O5 Sn1 W1 (Pmc2_1) was studied in MACE-MPA-0 (machine-learned potential) (remark: doubtful), where its volume equals 13.9 Å³/atom.
Within DFT (PBE), NiAs-type CrSb (P6_3/mmc) is found to have a volume of 20.5 Å³/atom. As measured, it has a volume of 19.88 Å³/atom (diffraction).
Within DFT (PBEsol), InGaSb2 (P3m1) is found to have a volume of 31.6 Å³/atom.
Within DFT (r2SCAN), zinc-blende InN is found to have a volume of 15.7 Å³/atom. When InN (P63mc) is measured, the volume is 15.39 Å³/atom (diffraction).
Within MACE-MPA-0 (machine-learned potential), B2 P1 Sb1 (P-4m2) is found to have a volume of 14.9 Å³/atom.
Within WC, LiSc (P4/mmm) is found to have a volume of 21.5 Å³/atom.
Within GFN1-xTB (tight binding), Al2 Ga2 N1 P3 (Cm) is found to have a volume of 19.3 Å³/atom.
Within optB88-vdW, rhombohedral BaTiO3 (R3m) is found to have a volume of 13.2 Å³/atom. In experiments on BaTiO3 (R3m), the volume is 12.84 Å³/atom (diffraction).
Within PET-OMat-S (machine-learned potential), AuCuSn2 (Imm2) is found to have a volume of 21.7 Å³/atom.
Within DFT (PBEsol), In1 Se1 Te1 Y1 (R3m) is found to have a volume of 29.6 Å³/atom.
N3 Nb1 Ta2 (P-62m) was studied in DFT (PBE), where its volume equals 11.6 Å³/atom.
vacancy-ordered double perovskite Rb2PtI6 was studied in SevenNet-0+D3(BJ) (machine-learned potential), where its volume equals 38.0 Å³/atom. As measured, it has a volume of 39.20 Å³/atom (diffraction).